Calculated properties

formula; space group; system; lab value; functional; remark; result
BiRhF6; R-3; Sb substituting for Bi, 1 in 4; -; PBEsol; -; "calculated widest band gap in the vicinity of the Fermi level 1.311 eV; calculated gap between the highest occupied and lowest unoccupied levels 1.311 eV"
monoclinic barium lanthanum tin oxide BaLa2SnO6; P2_1/c; -; -; HSE06; -; "calculated widest band gap in the vicinity of the Fermi level 5.085 eV; calculated gap between the highest occupied and lowest unoccupied levels 5.085 eV"
triclinic Pb3SSe2; P-1; phosphorus substitutional on selenium (P_Se) (site 1 of 2), 1-in-8 replacement; -; HSE06; -; "calculated widest band gap in the vicinity of the Fermi level 0.435 eV; calculated gap between the highest occupied and lowest unoccupied levels 0.000 eV"
monoclinic Ag2CO3; -; -; optical gap = 2.36 eV (from a Tauc plot for an indirect gap, at an unstated temperature, by diffuse reflectance, on a powder); HSE06; -; "calculated widest band gap in the vicinity of the Fermi level 1.899 eV; calculated gap between the highest occupied and lowest unoccupied levels 1.899 eV"
cubic magnesium vanadium oxide Mg3VO4; Pm-3m; chromium substitutional on vanadium (Cr_V), 1-in-4 replacement; -; DD-RSH-CAM; -; "calculated widest band gap in the vicinity of the Fermi level 3.701 eV; calculated gap between the highest occupied and lowest unoccupied levels 3.701 eV; cell spin magnetic moment 1 μ_B; largest single-site spin moment (m_max) 3.713 μ_B"
orthorhombic calcium tin oxide Ca2SnO4; Pbam; beryllium substitutional on tin (Be_Sn), 1-in-4 replacement; undoped Ca2SnO4 (Pbam): band gap = 5.05 eV; HSE06; -; "calculated widest band gap in the vicinity of the Fermi level 1.927 eV; calculated gap between the highest occupied and lowest unoccupied levels 1.927 eV; cell spin magnetic moment 2 μ_B; largest single-site spin moment (m_max) 0.612 μ_B"
tetragonal Cs4KCuO2Se; P4/mmm; bromine substitutional on selenium (Br_Se), 1-in-4 replacement; -; r²SCANh; -; "calculated widest band gap in the vicinity of the Fermi level 1.154 eV; largest single-site spin moment (m_max) 0.037 μ_B"
ferroelectric LiNbO3; -; chromium substitutional on niobium (Cr_Nb), 1-in-8 replacement; undoped LiNbO3 (R3c): optical gap = 3.78 eV (single crystal, indirect, non-reduced crystal, optical absorption); HSE06; doubtful; calculated widest band gap in the vicinity of the Fermi level 2.226 eV
monoclinic NaInGe2O6; C2/c; neutral fluorine interstitial defect (F_i), 40-atom simulation cell; -; HSE06; -; "calculated widest band gap in the vicinity of the Fermi level 2.983 eV; calculated gap between the highest occupied and lowest unoccupied levels 2.983 eV; cell spin magnetic moment 1 μ_B; largest single-site spin moment (m_max) 0.775 μ_B"
rhombohedral sodium aluminum lead oxide NaAlPb2O6; R3; lithium substitutional on sodium (Li_Na), 1-in-4 replacement; -; SCAN; -; "calculated widest band gap in the vicinity of the Fermi level 0.973 eV; calculated gap between the highest occupied and lowest unoccupied levels 0.973 eV"
hafnium tin platinum sulfide HfSnPtS6; -; freestanding sheet; -; LDA; -; "calculated widest band gap in the vicinity of the Fermi level 1.478 eV; calculated gap between the highest occupied and lowest unoccupied levels 1.478 eV"
tetragonal ordered Mg0.25Cd0.25Zn0.5Te; I-42m; arsenic substitutional on tellurium (As_Te), 1-in-16 replacement; -; HSE06; -; "calculated widest band gap in the vicinity of the Fermi level 1.908 eV; calculated gap between the highest occupied and lowest unoccupied levels 0.000 eV"